Calculations on a sheet of MnPd2O6 (space group P-31m) (2 layers) with OFR2 yield an electron affinity of 6.3 eV. Calculations on LiMgInO3(010) (space group Imm2) (d_slab = 8.6 Å) with DFT-r2SCAN yield an electron affinity of 2.8 eV. With vdW-DF2, we obtain for SnSiGe2(010) (space group Pmc21) (14.2-Å-thick slab passivated with hydrogen) an electron affinity of 4.1 eV. Calculations on CdHgOSe(100) (space group Pca21) (d_slab = 10.0 Å) with DFT-HSE06 yield an electron affinity of 4.8 eV. With DFT-HSE06, we obtain for SrRu2O6(10-11) (space group P-31m) (d_slab = 6.8 Å) an electron affinity of 4.6 eV. Experimentally, GeSe (Pnma) has an electron affinity of 4.27 eV (ionisation energy less the band gap). With MVS, we obtain for a two-dimensional structure of GeSe (space group R-3m) (number of layers: 4) an electron affinity of 3.8 eV. Calculations on V2MoO6(100) (space group P42/mnm) (d_slab = 4.7 Å) with r2SCAN+rVV10 yield an electron affinity of 5.4 eV. Calculations on Sr2BeP2(100) (space group Cmc21) (d_slab = 5.9 Å) with DFT-r2SCAN yield an electron affinity of 2.7 eV. With DFT-PBEsol, we obtain for Mg2HgZnSe4(100) (space group I-42m) (d_slab = 14.8 Å) an electron affinity of 4.3 eV. Calculations on YScCSe(11-20) (space group R3m) (d_slab = 3.6 Å) with DFT (LDA) yield an electron affinity of 2.4 eV. With r2SCAN+D4, we obtain for the (010) surface of CdZnS2 (space group Cm) (9.8 Å film) an electron affinity of 3.9 eV. Calculations on a (001) slab of tolovkite (IrSbS) (space group P213) (d_slab = 9.0 Å) with r2SCAN+rVV10 yield an electron affinity of 4.7 eV.